Simulation summary

- rhombohedral Al3Ga3PAs5 (space group R3): r²SCAN conduction-band effective mass 0.11 mₑ
- orthorhombic LaHfAu2Ga2 (space group Amm2), point defect Hf_Ga^{0}, 24-atom cell, from the pure elements: AM05 (remark: doubtful: it includes the strain energy of another functional's geometry) formation enthalpy 1.95 eV
- orthorhombic ordered ZnSn0.5Si0.5N2 (110) surface (space group Pmn21), 8.4 Å film: r2SCAN+D3(BJ)-ATM surface energy per unit area 1.90 J/m²
- NbMoS2Se2 (space group P-6m2), neutral S-on-Mo antisite, 24-atom cell: r2SCAN+rVV10 (remark: doubtful: the cells may differ in a second way, such as a distortion that only some of them made, so their differences needn't come from the stated change) N(E) within ~0.4 eV of EF 0.506 states/eV per atom
- cubic TiNb (110) surface (space group Pm-3m), 9.1 Å film: DFT-LDA (remark: doubtful: it includes the strain energy of another functional's geometry) surface energy per unit area 2.21 J/m²
- orthorhombic ordered InP0.5As0.5 (110) surface (space group Pca21), 10.3 Å film: GGA-PBEsol ionization potential (IP) 4.67 eV
- YVO4 (space group C2/c), W substituting for Y, 1 in 4: r²SCAN (remark: doubtful: two programs disagree under PBEsol) maximum site-projected spin moment 1.050 μB
- Mn5Si3-type pentaniobium trisilicide, point defect K_Nb (8-fold site), 1 in 20: PBEsol+DMFT largest local d moment surviving at long times in the paramagnet 0.161 μB, largest unscreened (instantaneous) d-shell local moment 1.756 μB
- monoclinic Mg3Zn3S2Te4 (space group Cm), point defect Vac_S^{0} (next to 1 Mg and 3 Zn), 36-atom cell: GGA-PBEsol calculated max. energy gap near EF 1.423 eV, calculated electronic gap between occupied and empty levels 1.423 eV
- monoclinic HgC4N2H4Br2 (space group C2/m), point defect C_N^{0}, 26-atom cell, from the pure elements: rVV10 formation enthalpy 1.64 eV
- NbNi2Sn (space group Fm-3m): r²SCAN average volume per atom 14.5 Å^3/atom [experimental value: volume 14.58 Å³/atom (diffraction)]
- monoclinic RbAgHgTe2 (space group C2/m): mBEEF (remark: doubtful: it includes the strain energy of another functional's geometry) formation energy -0.56 eV per atom
- stannite Cu2HgSiTe4 (space group I-42m), point defect As_Cu, 1 in 8: PBEsol+D3(BJ) calculated electronic gap between occupied and empty levels 0.000 eV
- A15 V3Co: GGA-PBEsol average volume per atom 12.1 Å^3/atom
- rhombohedral Ba2BiNbO6 (space group R3), point defect Nb_i^{0}, 30-atom cell: r²SCAN maximum site-projected spin moment 0.305 μB
- tetragonal AgHg2AlS4 (100) surface (space group I-42m), 5.8 Å film: HISS calculated Eg 3.56 eV
- rutile titanium dioxide, point defect La_Ti, 25% La: HSE (remark: doubtful) calculated max. energy gap near EF 2.580 eV [experimental value: undoped TiO2 (rutile, P42/mnm): band gap 3.0 eV (bulk)]
- triclinic CaLa2RhS2O4 (space group P-1): HISS (remark: doubtful) calculated Eg 1.80 eV
- cubic Hf7Ta (space group Im-3m): GGA-PBEsol calculated Eg 0.00 eV
- orthorhombic TiRu3Al2 (space group Cmmm): GGA-PBEsol N(E) within ~0.2 eV of EF 0.690 states/eV per atom, GH 106.2 GPa, isotropic Young's modulus in the Voigt–Reuss–Hill (VRH) scheme 275.3 GPa, polycrystalline Poisson's ratio ν (Hill average) 0.296, polycrystalline longitudinal sound velocity 6.641 km s⁻¹, shear sound speed (polycrystalline) 3.576 km s⁻¹
- CsRb3Au4O4 (space group Imm2): GGA-PBEsol shear sound speed (polycrystalline) 1.284 km s⁻¹, θD^el 147.9 K
- monoclinic ordered PbCdS1.5Te0.5 (010) surface (space group Cm), 4.1 Å film: GGA-PBEsol ionization potential (IP) 5.28 eV
- trigonal Ca2MgAg3 (10-10) surface (space group P-3m1), 13.0 Å film: HSEsol calculated Eg 0.00 eV
- cubic MgRuNiGa (space group F-43m), point defect Ni_Ru^{0}, 32-atom cell: HSE N(E) within ~0.4 eV of EF 0.270 states/eV per atom